{"compound": "AgCuAl2S4", "space_group": "I-42m", "method": "HSE06", "computed lowest direct bandgap [eV]": 2.58, "computed E_gap with SO coupling [eV]": 2.56}
{"compound": "MoCoP2 (10-13)", "space_group": "P63/mmc", "system": "nonmagnetic calculation", "method": "r2SCAN", "work function [eV]": 4.90}
{"compound": "Ag2CuPS4", "space_group": "I-4", "method": "HSE06", "computed lowest direct bandgap [eV]": 2.52, "mass per unit volume [g/cc]": 4.48, "formation energy with respect to competing phases [meV per atom]": 10}
{"compound": "YAP (YAlO3)", "system": "start: r²SCAN", "method": "GW (G₀W₀@r2SCAN)", "computed energy band gap [eV]": 8.44}
{"compound": "MnCo4Ge6", "space_group": "I-42m", "system": "dilute Al solute", "method": "r2SCAN", "enthalpy of dissolution per Al atom [eV]": -0.64, "E_sol(Al) at the solubility limit [eV]": 0.23, "change in crystal volume on incorporating a single aluminum impurity [Å³]": -0.6}
{"compound": "ZrBi", "space_group": "P63/mmc", "method": "r2SCAN", "magnetic moment [Bohr magnetons per atom]": 0.00}
{"compound": "Ag3VS4", "space_group": "P-43m", "method": "r2SCAN+rVV10", "bulk elastic modulus [GPa]": 27}
{"compound": "Ba2SeO5 (1 0 0)", "space_group": "I4mm", "method": "r2SCAN+rVV10", "remark": "a learned potential puts a cut that couldn't be used 0.16 J/m² lower", "electron affinity (semilocal DFT) [eV]": 3.48, "ionization potential (semilocal DFT) [eV]": 5.99}
{"compound": "HgMnCl4", "space_group": "R-3m", "method": "r2SCAN+rVV10", "cell volume per atom [Å³ per atom]": 24.0}
{"compound": "YAgTe2", "space_group": "P-421m", "method": "HSE06", "computed lowest direct bandgap [eV]": 1.50, "computed E_gap with SO coupling [eV]": 1.41}
{"compound": "AlGeO3", "space_group": "P-31m", "method": "r2SCAN+rVV10, without spin-orbit coupling, at 300 K", "DOS effective mass of electrons m_de [m0]": 0.45, "m*_DOS,h [m0]": 1.01}
{"compound": "kanonaite (MnAlSiO5)", "system": "gap: HSE06, wavelength: 589, thickness: 500", "method": "r2SCAN+U with independent particles and HSE06's gap, at 589 nm", "refractive index at 589 nm (for photon energies below the direct gap)": 1.77, "Δn at 589 nm (for hν < direct E_g)": 0.128}
{"compound": "LiCa3Co16O32", "space_group": "P1", "method": "r2SCAN+U", "remark": "the magnetic order is undecided", "largest local moment [Bohr magnetons]": 3.01, "saturation magnetic polarisation J_s [T]": 0.02}
{"compound": "AgGa16Sn7O32", "space_group": "Cm", "method": "r2SCAN", "remark": "the magnetic order is undecided", "magnetic moment [Bohr magnetons per atom]": 0.02}
{"compound": "chalcopyrite LiGaTe2", "space_group": "I-42d", "system": "(110) surface", "method": "band alignment in G0W0 (on r2SCAN's bands)", "remark": "about 0.3 eV less on a face of like energy", "G₀W₀ ionisation potential (IP) [eV]": 6.52, "E_vac − E_CBM (G0W0, most stable face) [eV]": 3.57}
{"compound": "AgCd2InS4 (0 1 0)", "space_group": "Cm", "method": "r2SCAN", "remark": "on (010), C next to In, H to S", "energy barrier for CH4 dissociation from the molecularly adsorbed state (r²SCAN) [eV]": 1.49, "CH4 dissociation barrier starting from the gas-phase molecule at the r2SCAN level [eV]": 1.342, "adsorption energy ΔE_ads of CH4 dissociated into neighboring fragments, calculated with r2SCAN [eV]": 0.53, "transition-state energy E_TS for dissociative adsorption of CH4 (r²SCAN) [eV]": 1.34}
{"compound": "MgTaN2", "space_group": "I41/amd", "system": "neutral N vacancy, N-rich", "method": "r2SCAN", "defect formation enthalpy ΔH_f [eV]": 3.71}
{"compound": "ordered Mg0.2Zn0.8O", "space_group": "P3m1", "method": "HSE06", "computed lowest direct bandgap [eV]": 2.71, "mass per unit volume [g/cc]": 5.10, "formation energy with respect to competing phases [meV per atom]": 17, "experiment": "Mg0.2Zn0.8O (alloy, Fm-3m): smallest direct gap 4.73 eV (film, abstract says band gap)"}
{"compound": "Cs2In2Sb3", "space_group": "P21/c", "method": "r2SCAN+rVV10", "magnetic moment [Bohr magnetons per atom]": 0.00}
{"compound": "Pd6Al", "space_group": "R-3m", "method": "r2SCAN+rVV10", "E_form [eV per atom]": -0.31}
{"compound": "In2TeSe2 (0001)", "space_group": "R-3m", "method": "r2SCAN", "work function [eV]": 5.82}
{"compound": "AuTl5Bi2 (1 0 1)", "space_group": "C2/c", "method": "r2SCAN", "remark": "on (101), C next to Tl, H to Au and Bi", "adsorption energy ΔE_ads of CH4 dissociated into neighboring fragments, calculated with r2SCAN [eV]": 2.39}
{"compound": "ordered Hf0.5Ti0.5O2", "space_group": "P21212", "method": "HSE06", "magnetic moment [Bohr magnetons per atom]": 0.00}
{"compound": "chalcopyrite CuAlSe2", "space_group": "I-42d", "method": "r2SCAN", "interband spacing to the next-higher band at the electron band edge [eV]": 0.59, "minimum VB1–VB2 splitting over states near the VBM [eV]": 0.09, "hole effective mass in the lightest direction [m0]": 0.73, "largest principal effective mass of holes [m0]": 1.20, "abs(E_v↑ − E_v↓) [eV]": 0.00, "energy separation to the next band at the valence band maximum [eV]": 0.15}
{"compound": "BaZr(BO3)2", "space_group": "R-3", "system": "ion: Cu, by: interstitial, directions: 1", "method": "HSE06 (on a learned potential's structures, which DFT didn't relax again where its forces were small, with any size correction from that potential's own relaxations, and in HSE06's lattice)", "lowest barrier to long-range interstitial Cu migration with the HSE06 hybrid functional [eV]": 0.245}
{"compound": "Ca4Al6CrO16", "space_group": "I-4", "method": "r2SCAN", "E_form [eV per atom]": -3.13}
{"compound": "Be8AlSn7As16", "space_group": "I-4", "method": "r2SCANh", "computed energy band gap [eV]": 0.00}
{"compound": "ordered YMg0.75Zn0.25", "space_group": "P4/mmm", "method": "r2SCAN", "shear modulus [GPa]": 29, "Young's modulus E [GPa]": 72}
{"compound": "VMnP2", "space_group": "Pmc21", "system": "nonmagnetic calculation", "method": "r2SCAN", "cell volume per atom [Å³ per atom]": 12.2}
{"compound": "Ac6NpO12 (0001)", "space_group": "R-3", "method": "r2SCAN", "ionization potential [eV]": 4.62}
{"compound": "simple cubic BaBiO3 (1 0 0)", "method": "r2SCAN", "work function [eV]": 4.76}
{"compound": "Zn4TeSe3", "space_group": "R3m", "method": "QSGW with the vertex", "vertex-corrected QSGW band gap [eV]": 2.01, "minimum direct band gap from QSGW with vertex corrections [eV]": 2.01}